First-principles data

We ran HISS on La₄S₇Sb (space group P4̄m2) (in the unit cell of La₄AsS₇) and found that its calculated band gap Eg is 0.00 eV. When Cd₄S₅Zn (space group I4̄m2) ((001) in-plane biaxial strain of -1.6%) is calculated with hybrid DFT (HSE06), the absorption edge at α = 10 μm⁻¹ is 3.579 eV, the reflectance R at λ = 589 nm is 17.58 %, the index of refraction n for 589 nm light is 2.444, the index of refraction n for 193 nm light is 3.037 and the imaginary refractive index (193 nm) is 1.164. When BaCaO₆Ti₂ (space group Amm2) is calculated with SCAN, the calculated minimum direct band gap is 2.756 eV. We ran TM on thortveitite-type Lu₂O₇Si₂ and found that its calculated minimum direct band gap is 4.502 eV. When it is measured, the optical gap is 7.15 eV (10 K, exciton peak in synchrotron VUV luminescence excitation). When KCO₂H (space group Cmcm) ((100) in-plane biaxial strain of +1%) is calculated with hybrid DFT (HSE06), the absorption edge at α = 10 μm⁻¹ is 7.290 eV, the reflectance R at λ = 589 nm is 3.690 %, the index of refraction n for 589 nm light is 1.476, the imaginary refractive index (589 nm) is 0.000, the index of refraction n for 193 nm light is 1.667 and the imaginary refractive index (193 nm) is 0.003. When Pd5Ag2Te (space group I4mm) (-2.4% uniaxial strain along [001]) is calculated with DFT-LDA, the N(E) within ~0.2 eV of EF is 0.461 states/eV per atom. We ran PET-OMAD-S (machine-learned potential) on Bi₃In₃SeTe₅ (space group Cm) and found that its enthalpy of formation is -0.21 eV atom⁻¹. We ran hybrid DFT (HSE06) on Ag₂CaGe (space group Fm3̄m) and found that its N(E) within ~0.2 eV of EF is 0.156 states/eV per atom, its average Fermi velocity is 9.454 10⁵ m/s, its G_VRH is 6.37 GPa, its modulus of elasticity (Hill average) is 18.46 GPa, its elastic stiffness constant C11 is 60.41 GPa and its elastic stiffness constant C12 is 59.75 GPa. When Ta5Cr4Mo (space group P4/mmm) is calculated with PET-OMat-S (machine-learned potential), the enthalpy of formation is -0.05 eV atom⁻¹. When Mo₂Si₄TaTi (space group Pmm2) ((100) in-plane biaxial strain of -2.4%) is calculated with DFT (r2SCAN), the V/N is 14.5 A^3/atom. We ran MACE-MPA-0 (machine-learned potential) on Al₂Co₃W (space group P4/mmm) (remark: without LO-TO splitting) and found that its maximum zone-center phonon frequency (no LO-TO splitting) is 336 cm-1. When La₂Pt₅Si₂ (space group P4/mmm) is calculated with WC (remark: doubtful), the N(E) within ~0.2 eV of EF is 0.437 states/eV per atom.